1. Be2STe (I-42d), +1.2% biaxial strain in the (001) plane: HSE calculated band gap 2.86 eV
2. monoclinic AlCu (Cm): HSE calculated band gap 0.00 eV [measured: AlCu (C2/m): band gap 0 eV (metallic, no gap)]
3. tetragonal GaLaLi$_2$O$_4$ (I$\bar{4}$2m), on the lattice of Li2LaAlO4: HSEsol calculated band gap 6.13 eV
4. orthorhombic BaCaSb$_2$Zn (Cmc2$_1$): HSE calculated band gap 0.58 eV
5. orthorhombic MgO$_4$S (Pmn2$_1$): rMGGAC calculated band gap 7.17 eV
6. trigonal Al$_6$La$_2$Pd (P$\bar{3}$m1): HISS calculated band gap 0.00 eV
7. rhombohedral BiInS$_3$ (R$\bar{3}$): GGA-PBEsol calculated band gap 1.10 eV [measured: BiInS3 (Pnma): band gap 1.3 eV (film, 500 nm, optical absorption)]
8. cubic CuGeIn (F$\bar{4}$3m): LAK calculated band gap 0.00 eV
9. tetragonal NbSbTi (P4/nmm): HSE12s calculated band gap 0.00 eV
10. monoclinic Cd$_6$SeTe$_5$ (Cm): GLLB-SC calculated band gap 1.13 eV
11. rock salt SeSr (Fm$\bar{3}$m): DSH calculated band gap 3.72 eV [measured: optical gap 3.73 eV (NaCl type, 300 K, absorption edge)]
12. tetragonal BaCdIn$_3$ (I$\bar{4}$m2), +2% uniaxial strain along [100], other dimensions held: HISS calculated band gap 0.00 eV
13. VMoSSe3 (P3m1): HSE06+D3(BJ) calculated band gap 0.39 eV
14. cubic Mg$_3$Se$_4$V (P$\bar{4}$3m): vdW-DF-cx calculated band gap 0.00 eV
15. tetragonal BaCu$_2$Mg$_2$ (I4/mmm): HSE12s calculated band gap 0.00 eV
16. tetragonal CdSTe$_2$Zn$_2$ (I$\bar{4}$m2): HSE calculated band gap 1.70 eV